Relaxed structures from a DFT study of Mn on Ga's site in GaAs (F-43m)

They can include metastable forms and reference structures, such as a clean host or a free molecule. Learned potentials proposed many of the starting structures, and made any amorphous part.

A periodic cell (As27Ga26Mn, net moment 4 μB), relaxed in HSE06:
54
Lattice="-8.502 0 8.502 0 8.502 8.502 -8.502 8.502 0" pbc="T T T"
Ga -2.823 0.03 2.823
Ga -5.666 2.835 2.835
Ga -8.503 5.657 2.852
As -4.252 4.256 4.25
As -7.076 7.091 4.242
As -9.907 9.926 4.249
Ga -5.68 0.03 5.677
Ga -2.838 2.836 5.664
Ga -11.332 5.675 5.673
Ga -5.671 5.679 5.669
Ga -8.495 8.501 5.663
As -7.085 4.249 7.084
As -9.916 7.092 7.088
As -4.242 7.092 7.075
As -12.756 9.924 7.097
As -7.08 9.922 7.082
As -9.921 12.747 7.082
Ga -5.679 2.844 8.521
Ga -14.155 5.658 8.503
Ga -8.502 5.668 8.502
Ga -2.85 5.66 8.497
Ga -11.341 8.501 8.508
Ga -5.663 8.501 8.495
Ga -8.502 11.336 8.502
Mn -8.492 16.957 8.511
As -9.919 4.249 9.92
As -12.764 7.092 9.928
As -7.087 7.092 9.917
As -15.586 9.929 9.922
As -9.923 9.922 9.923
As -4.247 9.925 9.907
As -7.083 12.749 9.922
As -12.759 12.75 9.923
As -9.948 15.518 9.948
Ga -8.48 2.845 11.326
Ga -11.335 5.679 11.332
Ga -5.67 5.678 11.333
Ga -14.177 8.546 11.331
Ga -8.509 8.501 11.34
Ga -11.341 11.34 11.344
As -15.582 12.75 12.747
As -9.928 7.09 12.761
As -12.749 9.915 12.756
As -7.097 9.926 12.755
As -9.92 12.748 12.763
As -12.751 15.594 12.755
Ga -8.504 5.659 14.151
Ga -11.324 8.545 14.18
Ga -14.162 11.34 14.165
Ga -8.526 11.341 14.184
As -9.911 9.918 15.593
As -12.742 12.748 15.587
As -15.559 15.518 15.556
Ga -11.32 11.34 16.982

A periodic cell (As27Ga26Mn, charge -1, net moment 5 μB), relaxed in HSE06:
54
Lattice="-8.502 0 8.502 0 8.502 8.502 -8.502 8.502 0" pbc="T T T"
As -7.086 7.091 4.235
As -9.921 9.926 4.241
As -4.251 4.265 4.25
Ga -2.832 2.84 5.669
Ga -5.674 5.685 5.671
Ga -8.503 8.506 5.658
As -7.082 4.247 7.082
As -9.919 7.087 7.085
As -4.237 7.09 7.085
As -12.761 9.926 7.083
As -7.084 9.923 7.085
As -9.92 12.769 7.084
Ga -8.502 5.661 8.502
Ga -11.345 8.505 8.501
Ga -5.658 8.505 8.503
Ga -14.181 11.331 8.526
Ga -8.502 11.349 8.502
Ga -11.339 14.172 8.53
Mn -8.495 16.953 8.509
As -9.921 4.247 9.923
As -12.767 7.091 9.919
As -7.083 7.087 9.921
As -15.581 9.939 9.923
As -9.918 9.923 9.921
As -4.242 9.926 9.922
As -12.758 12.745 9.914
As -7.084 12.77 9.92
As -9.958 15.561 9.955
Ga -11.332 5.685 11.33
Ga -14.181 8.544 11.324
Ga -8.501 8.505 11.347
Ga -16.978 11.33 11.324
Ga -11.342 11.339 11.345
Ga -5.672 11.342 11.332
Ga -14.168 14.161 11.338
Ga -8.534 14.173 11.337
Ga -11.34 16.985 11.339
As -15.593 12.746 12.748
As -9.918 7.09 12.768
As -12.75 9.91 12.756
As -7.082 9.926 12.763
As -9.909 12.745 12.761
As -12.752 15.585 12.755
Ga -11.321 8.543 14.185
Ga -14.161 11.339 14.164
Ga -8.529 11.326 14.185
Ga -16.974 14.173 14.168
Ga -11.336 14.159 14.169
Ga -14.167 16.985 14.166
As -15.549 15.561 15.549
As -9.917 9.93 15.59
As -12.744 12.744 15.596
Ga -11.322 11.327 16.978
Ga -14.168 14.172 16.973

A periodic cell (As27Ga26Mn, charge +2, net moment 2 μB), relaxed in HSE06:
54
Lattice="-8.502 0 8.502 0 8.502 8.502 -8.502 8.502 0" pbc="T T T"
Ga -5.653 5.662 0.033
Ga -0.022 2.835 2.838
Ga -5.655 2.853 2.828
Ga -2.848 0.055 2.855
Ga -8.471 5.651 2.879
As -4.249 4.263 4.25
As -7.077 7.085 4.268
As -9.916 9.926 4.275
Ga -5.658 0.058 5.644
Ga -0.044 5.662 5.632
Ga -2.844 2.852 5.67
Ga -11.335 5.66 5.676
Ga -5.667 5.68 5.68
Ga -8.506 8.512 5.683
Ga -5.673 11.348 5.676
As -7.092 4.241 7.086
As -9.929 7.068 7.089
As -4.246 7.095 7.074
As -12.747 9.925 7.091
As -7.086 9.914 7.092
As -9.918 12.749 7.082
Ga -5.681 2.829 8.491
Ga -8.5 5.678 8.5
Ga -2.846 5.669 8.462
Ga -11.339 8.514 8.5
Ga -5.662 8.52 8.504
Ga -8.501 11.351 8.504
Mn -8.502 16.973 8.513
As -9.919 4.239 9.906
As -12.759 7.087 9.93
As -7.076 7.071 9.914
As -9.922 9.913 9.914
As -4.25 9.93 9.909
As -12.75 12.746 9.917
As -7.087 12.749 9.927
As -15.559 9.911 9.969
As -9.955 15.522 9.997
Ga -11.329 5.679 11.318
Ga -5.673 5.662 11.329
Ga -8.494 8.516 11.318
Ga -11.33 11.346 11.332
Ga -14.154 8.529 11.363
As -9.93 7.094 12.736
As -7.091 9.929 12.732
As -12.753 9.93 12.757
As -15.588 12.745 12.751
As -9.921 12.741 12.761
As -12.754 15.572 12.754
Ga -11.335 8.547 14.156
Ga -8.503 11.334 14.167
As -15.537 15.526 15.525
As -9.919 9.902 15.556
As -12.758 12.745 15.595
Ga -11.316 11.325 16.981

A periodic cell (As27Ga26Mn, charge -2, net moment 4 μB), relaxed in HSE06 with forces of up to 0.13 eV/Å left:
54
Lattice="-8.502 0 8.502 0 8.502 8.502 -8.502 8.502 0" pbc="T T T"
As -4.253 4.248 4.249
As -7.093 7.088 4.229
As -9.918 9.923 4.235
Ga -5.668 5.689 5.666
Ga -8.501 8.503 5.655
Ga -11.337 11.324 5.669
Ga -8.472 14.16 5.694
As -7.08 4.253 7.078
As -9.92 7.09 7.083
As -4.23 7.085 7.091
As -12.77 9.922 7.087
As -7.077 9.915 7.08
As -9.92 12.748 7.087
Ga -8.501 5.667 8.503
Ga -11.348 8.502 8.503
Ga -5.655 8.494 8.505
Ga -14.171 11.347 8.533
Ga -8.501 11.318 8.505
Ga -11.313 14.16 8.533
Ga -5.687 14.156 8.473
As -9.925 4.254 9.924
As -12.775 7.089 9.912
As -7.083 7.086 9.924
As -9.926 9.915 9.928
As -4.234 9.921 9.913
As -15.567 9.958 9.938
As -7.084 12.749 9.918
As -12.749 12.763 9.918
As -9.925 15.576 9.928
Ga -11.338 5.688 11.336
Ga -14.183 8.537 11.324
Ga -16.973 11.344 11.335
Ga -5.666 11.316 11.334
Ga -14.162 14.157 11.347
Ga -8.529 14.157 11.313
Ga -11.324 16.968 11.326
Ga -8.501 8.495 11.351
Ga -11.338 11.335 11.352
As -9.913 7.083 12.774
As -12.753 9.908 12.754
As -7.088 9.922 12.767
As -15.592 12.763 12.758
As -9.91 12.767 12.755
As -12.75 15.602 12.755
Ga -11.325 8.53 14.18
Ga -14.157 11.336 14.167
Ga -8.53 11.338 14.172
Ga -11.336 14.157 14.166
Ga -14.179 16.968 14.181
As -9.948 9.962 15.556
As -12.748 12.767 15.592
As -15.575 15.576 15.581
Mn -8.511 8.519 16.994
Ga -11.332 11.34 16.974

A periodic cell (As27Ga26Mn, charge +2, net moment 4 μB), relaxed in HSE06:
54
Lattice="-8.502 0 8.502 0 8.502 8.502 -8.502 8.502 0" pbc="T T T"
Ga -0.013 2.829 2.831
Ga -5.674 2.862 2.828
Ga -2.86 0.051 2.856
Ga -8.493 5.682 2.858
As -4.25 4.249 4.252
As -7.078 7.082 4.263
As -9.918 9.918 4.268
Ga -5.647 0.051 5.642
Ga -2.828 2.863 5.673
Ga -11.331 5.673 5.675
Ga -5.673 5.669 5.675
Ga -8.5 8.511 5.678
Ga -5.673 11.348 5.674
As -7.095 4.227 7.083
As -9.915 7.071 7.089
As -4.263 7.088 7.075
As -12.735 9.917 7.085
As -7.088 9.92 7.09
As -9.913 12.768 7.09
Ga -5.673 2.828 8.482
Ga -14.149 5.684 8.515
Ga -8.502 5.665 8.502
Ga -2.849 5.692 8.48
Ga -11.327 8.511 8.504
Ga -5.676 8.513 8.503
Ga -8.5 11.362 8.504
Mn -8.495 16.965 8.509
As -9.918 4.227 9.911
As -12.74 7.082 9.927
As -7.09 7.073 9.914
As -9.914 9.92 9.915
As -4.264 9.922 9.915
As -12.758 12.736 9.917
As -7.088 12.768 9.917
As -15.548 9.89 9.96
As -9.971 15.555 9.986
Ga -11.328 5.669 11.331
Ga -5.677 5.673 11.326
Ga -8.501 8.514 11.328
Ga -11.329 11.348 11.332
Ga -14.145 8.514 11.362
As -9.927 7.088 12.742
As -7.09 9.923 12.74
As -15.588 12.738 12.748
As -12.75 9.924 12.755
As -9.918 12.738 12.759
As -12.754 15.569 12.752
Ga -8.518 5.691 14.152
Ga -11.347 8.529 14.159
Ga -8.516 11.326 14.176
As -15.521 15.555 15.534
As -9.937 9.883 15.567
As -12.747 12.736 15.589
Ga -11.329 11.326 16.995

A periodic cell (As27Ga26Mn, charge +1, net moment 3 μB), relaxed in DD-RSH-CAM:
54
Lattice="-8.502 0 8.502 0 8.502 8.502 -8.502 8.502 0" pbc="T T T"
Ga -0.014 2.835 2.839
Ga -5.675 2.855 2.83
Ga -2.828 5.66 2.832
Ga -2.87 0.048 2.864
Ga -8.492 5.673 2.861
As -4.251 4.252 4.25
As -7.074 7.088 4.263
As -9.915 9.921 4.27
Ga -5.639 0.047 5.633
Ga -2.829 2.858 5.67
Ga -11.326 5.671 5.679
Ga -5.673 5.659 5.671
Ga -8.498 8.5 5.678
Ga -5.676 11.34 5.68
As -7.094 4.234 7.081
As -9.911 7.08 7.093
As -4.267 7.092 7.071
As -12.732 9.921 7.087
As -7.091 9.924 7.093
As -9.914 12.769 7.088
Ga -5.663 2.834 8.481
Ga -14.144 5.674 8.516
Ga -8.503 5.655 8.502
Ga -2.856 5.683 8.477
Ga -11.325 8.501 8.507
Ga -5.677 8.503 8.5
Ga -2.837 11.328 8.496
Ga -8.499 11.355 8.505
Mn -8.493 16.962 8.511
As -9.921 4.234 9.912
As -12.737 7.085 9.93
As -7.094 7.082 9.909
As -9.91 9.925 9.912
As -4.268 9.927 9.913
As -12.756 12.745 9.926
As -7.085 12.771 9.919
As -15.53 9.92 9.978
As -9.994 15.542 10.004
Ga -5.681 5.674 11.322
Ga -8.504 8.502 11.328
Ga -11.324 11.339 11.328
Ga -14.137 8.508 11.368
As -9.931 7.093 12.741
As -7.092 9.927 12.738
As -12.749 9.942 12.756
As -15.579 12.746 12.751
As -9.925 12.747 12.757
As -12.753 15.562 12.753
Ga -8.52 5.682 14.146
Ga -11.354 8.521 14.153
Ga -8.515 11.329 14.167
As -15.501 15.542 15.514
As -9.952 9.908 15.554
As -12.747 12.745 15.581

A periodic cell (As27Ga26Mn, net moment 4 μB), relaxed in DD-RSH-CAM:
54
Lattice="-8.502 0 8.502 0 8.502 8.502 -8.502 8.502 0" pbc="T T T"
Ga -2.831 0.028 2.831
Ga -5.667 2.835 2.835
Ga -8.506 5.656 2.855
As -4.252 4.255 4.25
As -7.076 7.09 4.241
As -9.908 9.926 4.248
Ga -5.672 0.028 5.669
Ga -2.838 2.836 5.664
Ga -11.332 5.678 5.673
Ga -5.671 5.679 5.669
Ga -8.495 8.502 5.662
As -7.084 4.249 7.083
As -9.915 7.093 7.089
As -4.241 7.09 7.074
As -12.757 9.925 7.095
As -7.081 9.921 7.082
As -9.922 12.748 7.08
Ga -5.675 2.848 8.523
Ga -14.151 5.656 8.5
Ga -8.502 5.667 8.502
Ga -2.853 5.657 8.5
Ga -11.343 8.502 8.508
Ga -5.661 8.501 8.495
Ga -8.502 11.339 8.502
Mn -8.492 16.952 8.512
As -9.92 4.249 9.921
As -12.765 7.091 9.928
As -7.088 7.092 9.916
As -15.569 9.945 9.938
As -9.922 9.921 9.922
As -4.247 9.925 9.908
As -12.76 12.75 9.925
As -7.082 12.75 9.923
As -9.975 15.504 9.974
Ga -11.336 5.679 11.332
Ga -5.67 5.681 11.333
Ga -14.173 8.546 11.334
Ga -8.509 8.502 11.342
Ga -11.341 11.341 11.343
Ga -16.981 11.35 11.33
As -15.579 12.75 12.746
As -9.929 7.089 12.761
As -12.749 9.917 12.756
As -7.096 9.927 12.755
As -9.923 12.748 12.764
As -12.751 15.592 12.755
Ga -8.501 5.657 14.148
Ga -11.327 8.545 14.177
Ga -14.162 11.341 14.165
Ga -8.527 11.343 14.181
As -15.533 15.504 15.53
As -9.927 9.933 15.578
As -12.741 12.748 15.584
Ga -11.324 11.343 16.981

A periodic cell (As27Ga26Mn, charge -1, net moment 5 μB), relaxed in DD-RSH-CAM:
54
Lattice="-8.502 0 8.502 0 8.502 8.502 -8.502 8.502 0" pbc="T T T"
Ga -5.672 2.841 2.831
As -7.086 7.091 4.236
As -9.922 9.927 4.242
As -4.251 4.265 4.25
Ga -2.832 2.841 5.669
Ga -5.674 5.685 5.67
Ga -8.503 8.506 5.657
As -7.081 4.249 7.081
As -9.918 7.088 7.085
As -4.238 7.09 7.084
As -12.76 9.927 7.082
As -7.085 9.923 7.086
As -9.92 12.769 7.084
Ga -8.502 5.66 8.502
Ga -11.345 8.506 8.501
Ga -5.658 8.505 8.503
Ga -14.176 11.335 8.524
Ga -8.502 11.349 8.502
Ga -11.344 14.167 8.529
Mn -8.495 16.952 8.509
As -9.923 4.249 9.924
As -12.767 7.091 9.919
As -7.084 7.088 9.92
As -9.918 9.922 9.92
As -4.243 9.927 9.923
As -15.567 9.955 9.937
As -12.758 12.745 9.916
As -7.084 12.77 9.92
As -9.975 15.545 9.972
Ga -11.332 5.685 11.331
Ga -14.177 8.542 11.328
Ga -8.501 8.505 11.347
Ga -16.981 11.334 11.328
Ga -11.341 11.338 11.344
Ga -14.169 14.162 11.337
Ga -8.532 14.168 11.342
Ga -11.345 16.986 11.344
As -15.59 12.745 12.748
As -9.919 7.09 12.767
As -12.75 9.912 12.756
As -7.081 9.927 12.762
As -9.912 12.744 12.762
As -12.752 15.582 12.755
Ga -11.325 8.54 14.181
Ga -14.162 11.338 14.165
Ga -8.526 11.33 14.181
Ga -16.976 14.168 14.163
Ga -11.335 14.16 14.17
Ga -14.162 16.986 14.161
As -15.532 15.545 15.532
As -9.932 9.945 15.576
As -12.744 12.743 15.593
Ga -11.326 11.331 16.981
Ga -14.163 14.167 16.975

A periodic cell (As27Ga26Mn, charge +2, net moment 2 μB), relaxed in DD-RSH-CAM:
54
Lattice="-8.502 0 8.502 0 8.502 8.502 -8.502 8.502 0" pbc="T T T"
Ga -5.649 5.658 0.034
Ga -0.023 2.838 2.835
Ga -5.657 2.853 2.827
Ga -2.852 0.055 2.856
Ga -8.471 5.647 2.881
As -4.249 4.261 4.251
As -7.08 7.091 4.264
As -9.916 9.926 4.273
Ga -5.656 0.057 5.643
Ga -0.045 5.658 5.628
Ga -8.5 2.832 5.669
Ga -2.842 2.85 5.671
Ga -11.335 5.659 5.677
Ga -5.666 5.687 5.676
Ga -8.508 8.512 5.683
Ga -5.673 11.346 5.675
As -7.088 4.247 7.082
As -9.929 7.068 7.089
As -4.246 7.099 7.074
As -12.747 9.927 7.091
As -7.085 9.915 7.091
As -9.917 12.749 7.084
Ga -5.681 2.834 8.489
Ga -8.5 5.678 8.499
Ga -2.852 5.665 8.46
Ga -11.339 8.513 8.499
Ga -5.662 8.52 8.504
Ga -8.502 11.347 8.503
Mn -8.497 16.954 8.515
As -9.923 4.245 9.91
As -12.76 7.091 9.928
As -7.076 7.071 9.915
As -9.923 9.914 9.915
As -4.251 9.932 9.908
As -12.751 12.745 9.915
As -7.088 12.749 9.924
As -15.546 9.943 9.978
As -9.992 15.489 10.024
Ga -11.332 5.686 11.321
Ga -5.673 5.662 11.327
Ga -8.492 8.516 11.318
Ga -11.33 11.344 11.332
Ga -14.159 8.534 11.357
As -9.929 7.099 12.739
As -7.091 9.93 12.733
As -15.589 12.743 12.748
As -12.752 9.93 12.758
As -9.919 12.737 12.765
As -12.753 15.572 12.754
Ga -11.33 8.551 14.162
As -15.504 15.491 15.494
As -9.927 9.925 15.554
As -12.755 12.742 15.597
Ga -11.315 11.329 16.984

A periodic cell (As27Ga26Mn, charge -2, net moment 4 μB), relaxed in DD-RSH-CAM:
54
Lattice="-8.502 0 8.502 0 8.502 8.502 -8.502 8.502 0" pbc="T T T"
As -7.086 7.091 4.234
As -9.921 9.923 4.239
As -4.252 4.25 4.251
Ga -5.667 5.682 5.667
Ga -8.499 8.497 5.658
Ga -11.331 11.327 5.675
As -7.079 4.257 7.08
As -9.92 7.09 7.084
As -4.231 7.089 7.085
As -12.767 9.923 7.085
As -7.076 9.92 7.081
As -9.913 12.76 7.091
Mn -8.497 0.009 8.506
Ga -8.499 5.664 8.506
Ga -11.348 8.497 8.505
Ga -5.653 8.49 8.501
Ga -14.17 11.342 8.529
Ga -8.501 11.314 8.503
Ga -11.331 14.157 8.527
As -9.924 4.257 9.926
As -12.771 7.09 9.919
As -7.08 7.093 9.925
As -9.924 9.919 9.927
As -4.238 9.924 9.919
As -12.752 12.76 9.915
As -7.091 12.764 9.912
As -9.95 15.555 9.944
As -15.556 9.971 9.951
Ga -11.338 5.681 11.338
Ga -14.176 8.535 11.33
Ga -8.503 8.49 11.35
Ga -16.978 11.341 11.337
Ga -11.344 11.328 11.345
Ga -5.674 11.33 11.328
Ga -14.166 14.156 11.341
Ga -8.529 14.165 11.328
Ga -11.33 16.976 11.329
As -9.919 7.089 12.772
As -12.75 9.917 12.755
As -7.083 9.924 12.764
As -15.592 12.76 12.755
As -9.912 12.758 12.756
As -12.754 15.602 12.751
Ga -11.329 8.528 14.176
Ga -14.161 11.328 14.162
Ga -8.525 11.339 14.173
Ga -16.979 14.157 14.176
Ga -11.34 14.163 14.164
Ga -14.177 16.975 14.175
As -9.949 9.965 15.556
As -12.748 12.758 15.591
As -15.56 15.555 15.556
Ga -11.331 11.339 16.979
Ga -14.175 14.165 16.975

A periodic cell (As27Ga26Mn, charge +2, net moment 4 μB), relaxed in DD-RSH-CAM:
54
Lattice="-8.502 0 8.502 0 8.502 8.502 -8.502 8.502 0" pbc="T T T"
Ga -0.016 2.832 2.829
Ga -5.675 2.862 2.828
Ga -2.861 0.05 2.856
Ga -8.493 5.679 2.86
As -4.25 4.248 4.252
As -7.08 7.085 4.263
As -9.917 9.917 4.268
Ga -5.647 0.049 5.641
Ga -2.827 2.862 5.674
Ga -11.33 5.672 5.675
Ga -5.672 5.673 5.672
Ga -8.501 8.512 5.678
As -7.093 4.234 7.08
As -9.915 7.072 7.089
As -4.263 7.09 7.077
As -12.735 9.917 7.085
As -7.088 9.921 7.09
As -9.912 12.767 7.09
Ga -5.675 2.832 8.479
Ga -14.146 5.68 8.514
Ga -8.502 5.665 8.502
Ga -2.853 5.689 8.479
Ga -11.326 8.512 8.503
Ga -5.676 8.513 8.504
Ga -8.5 11.361 8.504
Mn -8.493 16.951 8.511
As -9.921 4.234 9.913
As -12.74 7.085 9.925
As -7.09 7.074 9.914
As -9.915 9.922 9.915
As -4.264 9.923 9.914
As -12.761 12.734 9.914
As -7.088 12.767 9.916
As -15.533 9.921 9.975
As -9.997 15.525 10.009
Ga -11.331 5.674 11.333
Ga -5.678 5.673 11.325
Ga -8.501 8.514 11.328
Ga -11.33 11.348 11.332
Ga -14.148 8.516 11.359
As -9.925 7.091 12.742
As -7.091 9.923 12.74
As -15.591 12.735 12.745
As -12.749 9.922 12.757
As -9.915 12.735 12.762
As -12.754 15.57 12.752
Ga -8.519 5.688 14.149
Ga -11.342 8.531 14.164
Ga -14.175 11.348 14.176
Ga -8.515 11.328 14.179
As -15.498 15.525 15.509
As -9.946 9.905 15.559
As -12.743 12.732 15.591
Ga -11.326 11.328 16.998
